Computed values

Formula, Symmetry, System, Functional, Remark, Computed VBM–CBM gap [eV], lab value
ordered TiS0.5Te1.5, Pm, -, rMS-RPBEl, -, 0.00, -
Hf-In compound Hf3In4, P4/mbm, -, r2SCAN+SOC, -, 0.00, -
V2Se3, P-1, "(010) surface, 13.2 Å film", HSE06, not the ground state, 0.43, -
GeSe, R-3m, "sheet, 3 layers", HSE06, -, 0.70, "GeSe (Pnma): band gap 1.26 eV (nanostructure, 4 layers, diffuse reflectance)"
AgPd5Cd2, I4/mmm, -, LDA, -, 0.00, -
Y-Cu-In compound YCuIn, P-62m, "(10-10)-oriented surface, slab thickness = 19.3 Å", HISS, -, 0.00, -
magnesium copper selenide MgCu2Se2, R-3m, "(10-11)-oriented surface, slab thickness = 10.0 Å", LDA (VWN), -, 0.29, -
La-Ni-Pt-Ga compound LaNi2Pt2Ga6, Amm2, -, LDA, -, 0.00, -
Ta-Co-Al compound TaCo6Al5, Cmmm, "(010)-oriented surface, slab thickness = 6.1 Å", HSE06, -, 0.00, -
Ti-Co-Ni-Zn compound TiCoNiZn, F-43m, "(110)-oriented surface, slab thickness = 6.1 Å", HISS, -, 0.00, -
Pt-Ni compound PtNi5, P4/mmm, "(101)-oriented surface, slab thickness = 12.5 Å", HSE06, -, 0.00, -
Ti3FeRh2, P4/mmm, "(101) surface, 5.6 Å film", HSE06, -, 0.00, -
yttrium zirconium antimonide Y2ZrSb3, I4/mmm, "(001)-oriented surface, slab thickness = 9.0 Å", HSE06, -, 0.00, -
CdGaSbSe (11-20) surface, R3m, slab thickness = 15.1 Å, HSE06, -, 1.48, -
CdGeN2 (110) surface, I-42d, slab thickness = 6.9 Å, HSE06, -, 1.99, -
Sc-Fe-Co compound Sc4FeCo3, I4/mmm, "(100)-oriented surface, slab thickness = 6.5 Å", HISS, -, 0.00, -
Au-Ga compound AuGa, -, "thin film exposing the (10-10) face, ca. 10 Å thick, outermost gallium exchanged for lead", r²SCAN, -, 0.00, -
ordered Hf0.5Zr0.5Ta2MoC3, Pm, -, HSE12s, -, 0.00, -
rubidium calcium bromide Rb2CaBr4, C2/m, -, HSE06, -, 5.33, -
AgBiSTe (100) surface, P4/nmm, slab thickness = 4.7 Å, HSE06, -, 1.08, -
La2STe2 (110) surface, Cmc2_1, slab thickness = 8.7 Å, vdW-DF3-opt1, -, 1.10, -
sodium phosphide NaP, -, "thin film exposing the (001) face, ca. 10 Å thick, outermost sodium exchanged for lithium", HSE06, -, 2.09, -
VMo4Ir5, P4/mmm, "(110) surface, 5.8 Å film", PBEsol, -, 0.00, -
titanium vanadium carbide Ti2V2C3, C2/m, "(010)-oriented surface, slab thickness = 6.0 Å", PBEsol, -, 0.00, -
manganese rhenium cadmium germanide MnRe5Cd2Ge4, Cmmm, -, r2SCAN+rVV10, not the ground state, 0.00, -
Zr-Ru-Zn compound Zr2RuZn, P4/mmm, -, PBEsol, -, 0.00, -
RaRhF6, R-3m, "(11-20) surface, 3.8 Å film", HSE06, -, 2.48, -
BaZn2AsSb, P4/nmm, "(100) surface, 4.8 Å film", r²SCAN, -, 0.00, -
LaIr2B2C (100) surface, I4/mmm, slab thickness = 5.8 Å, rev-vdW-DF2, -, 0.00, -
tungsten platinum silicide WPt2Si3, Pmc2_1, -, LDA, -, 0.00, -
Ca2SF2, P-3m1, -, HISS, -, 5.26, -
niobium selenide Nb5Se4, I4/m, "(101)-oriented surface, slab thickness = 6.4 Å", HSE06, -, 0.00, "bulk Nb5Se4 (I4/m): band gap 0 eV (a metal, no gap)"